Calculated properties

[WC] corundum (Al2O3), (0001)-oriented surface, film thickness 6.5 Å: computed smallest direct gap = 5.288 eV [observed: bulk Al2O3 (R-3c): band gap = 9.0 eV]
[DFT (PBE)] AgGaS2, (110)-oriented film, approximately 8 Å thick, indexed in the unit cell of the ordered structure: computed smallest direct gap = 1.712 eV
[PW91] AlN, (10-10)-oriented film, thickness t ≈ 14 Å: computed smallest direct gap = 2.806 eV
[DFT (PBE)] Pb2SeTe (Pmc2_1, orthorhombic), (010)-oriented surface, film thickness 7.5 Å: computed smallest direct gap = 1.429 eV [observed: bulk PbSe0.5Te0.5 (alloy, Fm-3m): band gap = 0.3 eV (300 K, optical gap)]
[rSCAN] PtSiZr (F-43m, cubic): computed smallest direct gap = 2.134 eV
[HSE06+D3(BJ)] ilmenite NaNbO3, (10-11)-oriented surface, film thickness 4.5 Å: computed smallest direct gap = 5.490 eV [observed: bulk NaNbO3 (Pbcm): smallest direct gap = 4.45 eV (295 K, spectroscopic ellipsometry)]
[GLLB-SC] Cd2HgS2Se (P3m1, trigonal), (11-20)-oriented surface, film thickness 4.2 Å: computed smallest direct gap = 3.089 eV